{"compound": "YNbO4 (yttrium orthoniobate)", "space_group": "P-4m2", "method": "DFT-PBEsol", "formation energy [eV per atom]": -3.06}
{"compound": "CdS (cadmium monosulfide)", "space_group": "P3_221", "experiment": "CdS (wurtzite, P63mc): bulk modulus 62 GPa (298 K)", "method": "PET-MAD-S 1.6+D3(BJ) (machine-learned potential)", "remark": "doubtful: the cell is unstable against strain in DFT", "bulk modulus [GPa]": 84}
{"compound": "Co3Ni2Pd5", "space_group": "Cmmm", "method": "EAM (force field)", "volume [Å³ per atom]": 13.2}
{"compound": "Bi4Cr3Ni", "space_group": "P-3m1", "method": "DFT (LDA)", "density of states within about 0.2 eV of the Fermi level [states/eV per atom]": 0.561, "spin polarisation near the Fermi level [%]": 49.20, "largest spin moment on one atom [μB]": 3.045}
{"compound": "SnGe", "space_group": "P63mc", "system": "-1.6% uniaxial strain along [11-20]", "method": "DFT-PBE", "lowest optical phonon at the zone centre (negative if imaginary) [cm⁻¹]": 37.02}
{"compound": "AgBiO2", "space_group": "P6_3/mmc", "method": "DFT-r2SCAN", "volume [Å³ per atom]": 18.4}
{"compound": "BiSe3", "space_group": "R3m", "method": "PET-OMat-S (machine-learned potential)", "volume [Å³ per atom]": 26.4}
{"compound": "D019 Fe3Sn", "space_group": "P63/mmc", "experiment": "volume 13.98 Å³/atom (diffraction)", "method": "CHGNet 0.3.0 (machine-learned potential)", "volume [Å³ per atom]": 14.2}